DFT results

## rhombohedral TiNb2Ru4Al (space group R-3m, No. 166), R-3m order with 50% unlike pairs
DFT (PBEsol) results
volume per atom: 14.6 Å^3/atom

## Au4Bi3Sb (space group I4/mmm)
PET-OMat-S (machine-learned potential) results
volume per atom: 25.6 Å^3/atom

## triclinic CuAgAl2S2Te2 (space group P1, No. 1), P1 order with 67% unlike pairs
hybrid DFT (HSE06) results
volume per atom: 24.2 Å^3/atom

## cubic CoV (space group Pm-3m, No. 221), -1% uniaxial strain along [110]
MEAM (force field) results
volume per atom: 11.3 Å^3/atom

## C4H5F2NO2 (space group P21/c), at 1.5 GPa
MACE-MPA-0+D3(BJ) (machine-learned potential) results
remark: doubtful: it relaxed to a cell whose proportions differ from the given one's by over 8%
volume per atom: 9.1 Å^3/atom
measured: C4H5F2NO2 (P21/c) at ambient pressure: volume 9.49 Å³/atom (293 K, diffraction)

## Co5Pd3 (space group R3m), at 2.5 GPa
EAM (force field) results
volume per atom: 12.6 Å^3/atom

## monoclinic C2H2N6O4 (space group P21/c, No. 14)
rVV10 results
volume per atom: 10.8 Å^3/atom
measured: volume 11.47 Å³/atom (293 K, diffraction)

## monoclinic ordered TiSe0.25S0.75Te (space group Cm, No. 8)
rev-vdW-DF2 results
volume per atom: 23.1 Å^3/atom

## rhombohedral TaO2 (space group R-3m, No. 166)
BEEF-vdW results
remark: doubtful: it relaxed to a cell whose proportions differ from the given one's by over 8%
volume per atom: 13.5 Å^3/atom
measured: TaO2 (I41/a): volume 11.31 Å³/atom (diffraction)

## cubic KBaTa2O6 (space group Fm-3m, No. 225)
DFT (r2SCAN) results
volume per atom: 13.3 Å^3/atom

## PdAu3Ga6 (space group P3m1), at 8 GPa
DFT (PBEsol) results
volume per atom: 17.1 Å^3/atom

## Ba2TaO4 (space group I4/mmm), +0.8% uniaxial strain along [001]
HSE12s results
volume per atom: 15.8 Å^3/atom

## cubic Y2BiS (space group Fd-3m, No. 227)
PET-OMat-S (machine-learned potential) results
volume per atom: 26.2 Å^3/atom

## CsRb2MnO4 (space group I-42m)
DFT (PBEsol) results
volume per atom: 21.0 Å^3/atom

## monoclinic ordered InZrSe1.5S1.5 (space group Pm, No. 6)
DFT (PBEsol) results
volume per atom: 23.1 Å^3/atom

## CaGeTe2 (space group P4/mmm)
PET-OMAD-S (machine-learned potential) results
volume per atom: 28.6 Å^3/atom